First-principles data

orthorhombic Ti3Ni4Ge4 in Immm, external pressure of 3 GPa; r2SCAN meta-GGA (remark: doubtful: the average over energy may be far from the value at the Fermi level itself, and can even change the other way); density of electronic states g(E) within roughly 0.4 eV on either side of the Fermi level: 0.537 states/eV per atom
trigonal W5TiN6 in P3m1; HSE06 hybrid DFT; formation enthalpy: -0.19 eV atom⁻¹
Mg2Hg3Te5 in I-4m2; r2SCAN meta-GGA; calculated lowest direct band-gap energy E_dir: 0.655 eV
monoclinic Sn2Ge2SeTe3 in Cm, sheared by +4.5% between the [010] and [001] axes; GLLB-SC; calculated lowest direct band-gap energy E_dir: 0.740 eV
rhombohedral gallium monophosphide in R-3m; PBE0@PBE; calculated energy gap: 2.07 eV [observed: GaP (zincblende, F-43m): band gap 2.25 eV (300 K)]
trigonal CdHgZnTe3 in P3m1; MACE-MPA-0 (machine-learned potential); bulk elastic modulus: 37 GPa
monoclinic C3H9ClPb in P21/m, external pressure of 4 GPa; optB88-vdW (remark: doubtful); orientationally averaged effective hole mass (harmonic average): 1.966 m₀
Li3CrO3H3 in R3; LDA+U (remark: doubtful); conduction-band effective mass: 4.35 m₀
monoclinic HfTiMo2Si8 in P2; SevenNet-0 (machine-learned potential) (remark: without LO-TO splitting); ω_max(Γ): 340 cm-1
Tl4HClBr2 in P2/m; DFT (PBEsol); conduction-band effective mass: 0.25 m₀
triclinic C12H4At4Se2S4 in P-1; rVV10 (remark: doubtful: the cell isn't fully relaxed); density of electronic states g(E) within roughly 0.4 eV on either side of the Fermi level: 0.242 states/eV per atom
orthorhombic CN in Pnnm, external pressure of 8 GPa; HSE12s (remark: doubtful: the k-points may have missed a band edge, or a crossing of bands); conduction-band effective mass: 1.03 m₀
rhombohedral GaAl4P4Sb in R3m; DFT (PBEsol); mean atomic volume: 22.0 Å³ per atom
trigonal CrCdO6I in P-31c; HSE06 hybrid DFT; largest local magnetic moment (spin contribution): 2.841 μ_B
alpha-oxygen (O), external pressure of 1.5 GPa; rVV10; largest local magnetic moment (spin contribution): 0.645 μ_B
cubic Mn7Pb in Fm-3m; PET-OMat-S (machine-learned potential); bulk elastic modulus: 148 GPa
hexagonal Nb2SiC in P63/mmc; r²SCAN+SOC; density of electronic states g(E) within roughly 0.2 eV on either side of the Fermi level: 0.323 states/eV per atom
rhombohedral Co4Al3Si in R3; MS-B86bl (remark: doubtful: it includes the strain energy of another functional's geometry); formation enthalpy: -0.48 eV atom⁻¹
rock-salt yttrium monoselenide; rSCAN; mean atomic volume: 23.8 Å³ per atom [observed: volume 23.19 Å³/atom (diffraction)]
monoclinic ScNbCoSi2 in C2/m; PET-OMat-S (machine-learned potential); bulk elastic modulus: 158 GPa
SnPb4S2Te3 in I4mm, -1.6% biaxial strain in the (001) plane; PET-OMAD-S (machine-learned potential); mean atomic volume: 29.1 Å³ per atom
rhombohedral BeCu4S5 in R3m; PET-OMat-S (machine-learned potential); bulk elastic modulus: 84 GPa
AgCu in R-3m; r2SCAN meta-GGA; mean atomic volume: 14.6 Å³ per atom
tetragonal Y2RuPt3Si4 in P-4m2; DFT (PBEsol); lowest ω_opt(Γ) (< 0 if imaginary): 72.03 cm-1